Simulation summary

| Formula | Space group | System | Functional | Remark | Result | experimental value |
|---|---|---|---|---|---|---|
| Cu3Au2Ag3Sn4 | #10 | - | PBE | - | calculated Eg 0.00 eV | - |
| rutile SnO2 | - | -1% uniaxial strain along [001] | rigid-ion Morse (force field) | - | energy difference ΔE with respect to the unstrained lattice 1.342 meV/atom; σ (uniaxial, tension positive) -3.589 GPa | - |
| Ge2Y2Te5 | #164 | -0.75% biaxial strain in the (0001) plane | rVV10 | - | lattice strain perpendicular to the (0001) planes 0.572 % | - |
| W3Co3Ge2Si | P-6 | - | PBEsol | - | formation enthalpy -0.14 eV/atom | - |
| ordered InGa0.5Al0.5S3 | #187 | at 0.5 GPa | HSE06@PBE | - | calculated Eg (direct) 1.247 eV | - |
| ordered In0.5Ga0.5S | #140 | started as P4/ncc | rev-vdW-DF2 | - | total energy with respect to the P-6m2 structure -32.30 meV/atom | - |
| Li2NbSe2 | #42 | - | MS2 | doubtful: it includes the strain energy of another functional's geometry | formation enthalpy -0.68 eV/atom | - |
| hexagonal WN | #187 | - | PBE | - | cell volume per atom 10.2 Å³ per atom | volume = 10.23 Å³/atom (diffraction) |
| antiferrodistortive SrTiO3 | - | - | r2SCAN | - | mean high-frequency relative permittivity 5.644; static refractive index n(0) averaged over directions 2.376 | SrTiO3 (Pm-3m): electronic permittivity = 6.2 (from n squared), refractive index = 2.49 (average index, visible) |
| In2TeS | Ima2 | +6.75% shear strain between [100] and [010] | PBE | doubtful | average nearest-neighbor distance 2.821 Å; shortest Te nearest-neighbour distance 2.837 Å; distance from Te to its farthest first-shell neighbor 2.845 Å | - |
| Fe3Co2Pt7 | #115 | - | EAM (force field) | without LO-TO splitting | ω_max(Γ) 227 1/cm | - |
| ZnCr2O4 | #141 | - | MACE-MPA-0 (machine-learned potential) | doubtful | cell volume per atom 10.8 Å³ per atom | ZnCr2O4 (Fd-3m): volume = 10.32 Å³/atom (298 K, diffraction) |
| Ti2Sn3O10 | #65 | - | PBE | - | lattice parameter along the a axis 6.723 Å; cell parameter along the b axis 6.733 Å; unit-cell edge length c 15.66 Å; ρ_calc 5.735 g/cm3; average nearest-neighbor distance 2.003 Å; shortest Sn nearest-neighbour distance 2.059 Å | - |
| WHfSi2O8 | #44 | -1% biaxial strain in the (001) plane | PBEsol | - | cell volume per atom 9.6 Å³ per atom | - |
| AsI3 | - | atomically thin sheet | LDA | - | hole eff. mass (directional harmonic avg.) 0.740 m_e | - |
| In2AlP2As | #156 | - | PET-MAD-S 1.6 (machine-learned potential) | - | min. optical phonon freq. at Γ (imag. as negative) 47.60 1/cm | - |
| ordered CsTlBr1.5Cl1.5 | #42 | - | PBEsol+D3(BJ) | doubtful: it includes the strain energy of another functional's geometry | formation enthalpy -1.39 eV/atom | - |
| Ga5BAs6 | #156 | - | r2SCAN | - | ρ_calc 5.260 g/cm3; average nearest-neighbor distance 2.354 Å; lattice parameter along the a axis 3.917 Å; unit-cell edge length c 19.22 Å; average nearest-neighbor distance at the 4-coordinate B site 2.279 Å | - |
| WCrTe4 | P-6m2 | +1.2% biaxial strain in the (0001) plane | rev-vdW-DF2 | - | lattice parameter along the a axis 3.623 Å; unit-cell edge length c 13.60 Å; ρ_calc 8.014 g/cm3; average nearest-neighbor distance 2.720 Å; shortest W nearest-neighbour distance 2.752 Å; distance from W to its farthest first-shell neighbor 2.752 Å | - |
| AgGaS2 | #187 | - | LDA | - | cell volume per atom 21.7 Å³ per atom | AgGaS2 (I-42d): volume = 21.15 Å³/atom (diffraction) |
| alpha-Al | - | - | r2SCAN | - | cell volume per atom 15.8 Å³ per atom | volume = 16.60 Å³/atom (diffraction) |
| In2GaAl3N6 | Cm | - | PBEsol | - | lattice parameter along the a axis 12.01 Å; cell parameter along the b axis 3.246 Å; unit-cell edge length c 7.731 Å; ρ_calc 5.290 g/cm3; average nearest-neighbor distance 1.940 Å; conventional unit-cell parameter β 104.6 ° | - |
| Fe8PtNi3 | #164 | -0.75% uniaxial strain along [0001] | EAM (force field) | - | energy difference ΔE with respect to the unstrained lattice 0.480 meV/atom; σ (uniaxial, tension positive) -1.775 GPa | - |
| Sn2PtSe6 | #164 | -1.2% uniaxial strain along [11-20] | LDA | - | energy difference ΔE with respect to the unstrained lattice 0.953 meV/atom; σ (uniaxial, tension positive) -1.133 GPa | - |
| Ba2ZrSnO6 | #123 | -1.5% uniaxial strain along [001] | HSE06@PBE | - | calculated Eg 4.24 eV | unstrained BaZr0.5Sn0.5O3 (alloy, Pm-3m): band gap = 4.2 eV (UV-vis diffuse reflectance at room temperature) |
| Ta2CuAl | Pmmm | - | r2SCAN | - | cell volume per atom 15.7 Å³ per atom | - |
| TaCu | #221 | - | LAK | - | cell volume per atom 15.5 Å³ per atom | - |
| ordered Ba0.5Ca0.5TiO3 | #123 | P4/mmm order with 67% unlike pairs | PET-OMAD-S (machine-learned potential) | - | energy per atom referenced to the Fm-3m atomic arrangement -6.793 meV/atom | - |
| rhombohedral GeSe | R3m | - | r2SCAN | doubtful: it relaxed to a cell whose proportions differ from the given one's by over 8% | calculated Eg (direct) 0.694 eV | GeSe (orthorhombic layered, Pnma): smallest direct gap = 1.21 eV (300 K, photoreflectance) |
| BiTaO4 | #65 | - | HSE06@PBE | - | calculated Eg 3.13 eV | BiTaO4 (phase not stated): band gap = 2.7 eV |
| Ti5CN4 | #12 | -3% biaxial strain in the (001) plane | MACE-MPA-0 (machine-learned potential) | - | cell volume per atom 9.2 Å³ per atom | - |
| GaSbSeTe2 | #160 | - | LDA | - | formation enthalpy -0.20 eV/atom | - |